Computed values

Hg2OTe in Cm, no. 8 | r2SCAN meta-GGA | D_calc: 9.166 g/cm^3 | mean nearest-neighbor separation: 2.359 angstrom | unit cell dimension a: 14.17 angstrom | b: 4.226 angstrom | c-axis lattice parameter: 6.797 angstrom | cell angle beta (conventional cell): 104.1 degrees
SrCu4P2 in R-3m, no. 166 | r2SCAN meta-GGA | D_calc: 6.129 g/cm^3 | mean nearest-neighbor separation: 2.449 angstrom | unit cell dimension a: 4.032 angstrom | c-axis lattice parameter: 23.31 angstrom | mean bond length between the Sr site and its 14 nearest neighbours: 3.240 angstrom
Pb2SeTe in P-6m2, no. 187 | r2SCAN meta-GGA | D_calc: 6.511 g/cm^3 | mean nearest-neighbor separation: 3.069 angstrom | unit cell dimension a: 5.386 angstrom | c-axis lattice parameter: 18.91 angstrom | mean bond length between the Pb site and its 4 nearest neighbours: 3.101 angstrom
Ru2AgCu5 in P4/mmm, no. 123 | r2SCAN meta-GGA | D_calc: 10.14 g/cm^3 | mean nearest-neighbor separation: 2.538 angstrom | unit cell dimension a: 4.451 angstrom | c-axis lattice parameter: 5.190 angstrom | mean bond length between the Ru site and its 12 nearest neighbours: 2.675 angstrom
LaSe2Cl2 in C2/m, no. 12 | r2SCAN+D3(BJ) | D_calc: 4.089 g/cm^3 | mean nearest-neighbor separation: 2.558 angstrom | unit cell dimension a: 6.910 angstrom | b: 14.55 angstrom | c-axis lattice parameter: 6.862 angstrom | cell angle beta (conventional cell): 120.0 degrees
Cu2ZnTiS2Se2 in Fmm2, no. 42 | r2SCAN meta-GGA | D_calc: 4.727 g/cm^3 | mean nearest-neighbor separation: 2.320 angstrom | unit cell dimension a: 7.745 angstrom | b: 7.768 angstrom | c-axis lattice parameter: 10.80 angstrom | mean bond length between the Ti site and its 4 nearest neighbours: 2.359 angstrom
cubic NO2 in Im-3 | r2SCAN+D3(BJ) | D_calc: 2.011 g/cm^3 [observed: density = 1.979 g/cm³ (solid, 78 K)]
In2Si2TeS5 in Cm, no. 8 | r2SCAN+D3(BJ) | D_calc: 4.052 g/cm^3 | mean nearest-neighbor separation: 2.272 angstrom | unit cell dimension a: 6.421 angstrom | b: 10.89 angstrom | c-axis lattice parameter: 6.725 angstrom | cell angle beta (conventional cell): 90.02 degrees
Ti3GaB in Cmcm, no. 63 | r2SCAN meta-GGA | D_calc: 5.043 g/cm^3 | mean nearest-neighbor separation: 2.290 angstrom | unit cell dimension a: 3.248 angstrom | b: 10.53 angstrom | c-axis lattice parameter: 8.632 angstrom | mean bond length at the B site for 6-fold coordination: 2.190 angstrom
Sr4SSe3 in Pmmm, no. 47 | r2SCAN meta-GGA | D_calc: 4.279 g/cm^3 | mean nearest-neighbor separation: 3.088 angstrom | unit cell dimension a: 4.394 angstrom | b: 6.221 angstrom | c-axis lattice parameter: 8.795 angstrom | mean bond length between the Sr site and its 6 nearest neighbours: 3.109 angstrom
AuCd2AlSe4 in I-42m, no. 121 | HSE06 hybrid DFT | D_calc: 5.974 g/cm^3 | mean nearest-neighbor separation: 2.497 angstrom | unit cell dimension a: 6.020 angstrom | c-axis lattice parameter: 11.73 angstrom | mean bond length between the Au site and its 4 nearest neighbours: 2.646 angstrom
C5Bi4 in R3c | r2SCAN+D3(BJ) | D_calc: 8.941 g/cm^3 | mean nearest-neighbor separation: 1.908 angstrom | unit cell dimension a: 8.874 angstrom | c-axis lattice parameter: 14.64 angstrom | mean radius of the first coordination shell around the bismuth site: 2.383 angstrom
Li3PO4 in P-43m | r2SCAN meta-GGA | D_calc: 1.582 g/cm^3 | mean nearest-neighbor separation: 1.721 angstrom | unit cell dimension a: 4.953 angstrom | mean radius of the first coordination shell around the oxygen site: 1.539 angstrom [observed: Li3PO4 (orthorhombic): density = 2.41 g/cm³]
HfTiSe2Te2 in P3m1, no. 156 | r2SCAN+rVV10 | D_calc: 6.667 g/cm^3 | mean nearest-neighbor separation: 2.681 angstrom | unit cell dimension a: 3.767 angstrom | c-axis lattice parameter: 12.96 angstrom | mean bond length between the Ti site and its 6 nearest neighbours: 2.682 angstrom
Ni3As2O8 in P-1, no. 2 | r2SCAN meta-GGA | D_calc: 4.951 g/cm^3 | mean nearest-neighbor separation: 1.749 angstrom | unit cell dimension a: 4.931 angstrom | b: 5.387 angstrom | c-axis lattice parameter: 6.579 angstrom | mean bond length between the Ni site and its 4 nearest neighbours: 1.973 angstrom [observed: Ni3As2O8 (xanthiosite, P21/c): density = 5.388 g/cm³ (calculated from X-ray cell)]
CaNiPt2Al2 in Cmmm, no. 65 | r2SCAN meta-GGA | D_calc: 9.054 g/cm^3 | mean nearest-neighbor separation: 2.575 angstrom | unit cell dimension a: 5.605 angstrom | b: 9.192 angstrom | c-axis lattice parameter: 3.865 angstrom | mean bond length at the Ni site for 8-fold coordination: 2.550 angstrom
WAl5 in R-3c, no. 167 | r2SCAN meta-GGA | D_calc: 5.833 g/cm^3 | mean nearest-neighbor separation: 2.712 angstrom | unit cell dimension a: 4.893 angstrom | c-axis lattice parameter: 26.25 angstrom | mean bond length between the W site and its 12 nearest neighbours: 2.771 angstrom [observed: WAl5 (δ, hexagonal, P63): density = 5.71 g/cm³ (X-ray)]
Ir4Bi4TeSe3 in R3 | HSE06 hybrid DFT | D_calc: 12.69 g/cm^3 | mean nearest-neighbor separation: 2.611 angstrom | unit cell dimension a: 9.035 angstrom | c-axis lattice parameter: 10.94 angstrom | mean bond length between the Bi site and its 4 nearest neighbours: 2.717 angstrom
Ba4As2ClBr in P2/m, no. 10 | r2SCAN meta-GGA | D_calc: 4.455 g/cm^3 | mean nearest-neighbor separation: 3.299 angstrom | unit cell dimension a: 8.187 angstrom | b: 4.767 angstrom | c-axis lattice parameter: 8.258 angstrom | cell angle beta (conventional cell): 109.6 degrees
NbRh3In2 in P4/mmm, no. 123 | r2SCAN meta-GGA | D_calc: 10.78 g/cm^3 | mean nearest-neighbor separation: 2.769 angstrom | unit cell dimension a: 3.009 angstrom | c-axis lattice parameter: 10.74 angstrom | mean bond length between the In site and its 8 nearest neighbours: 2.787 angstrom
LiBaP in P6_3/mmc, no. 194 | r2SCAN meta-GGA | D_calc: 3.790 g/cm^3 | mean nearest-neighbor separation: 2.867 angstrom | unit cell dimension a: 4.509 angstrom | c-axis lattice parameter: 8.722 angstrom | mean bond length between the P site and its 3 nearest neighbours: 2.603 angstrom [observed: a = 4.5, c = 8.605 Å (diffraction cell quoted from ICSD 416890)]
Rb3AgMg4Sb4 in I4mm, no. 107 | r2SCAN meta-GGA | D_calc: 3.964 g/cm^3 | mean nearest-neighbor separation: 3.095 angstrom | unit cell dimension a: 6.727 angstrom | c-axis lattice parameter: 17.56 angstrom | mean bond length at the Rb site for 9-fold coordination: 3.853 angstrom | mean bond length at the Ag site for 9-fold coordination: 3.154 angstrom
HfCu2 in I4/mmm | r2SCAN meta-GGA | D_calc: 11.40 g/cm^3 | mean nearest-neighbor separation: 2.629 angstrom | unit cell dimension a: 3.260 angstrom | c-axis lattice parameter: 8.374 angstrom | mean bond length between the Hf site and its 12 nearest neighbours: 2.824 angstrom
Hf3MoSi2 in Cmmm | r2SCAN meta-GGA | D_calc: 10.93 g/cm^3 | mean nearest-neighbor separation: 2.790 angstrom | unit cell dimension a: 4.408 angstrom | b: 12.97 angstrom | c-axis lattice parameter: 3.653 angstrom | mean bond length between the Hf site and its 12 nearest neighbours: 2.930 angstrom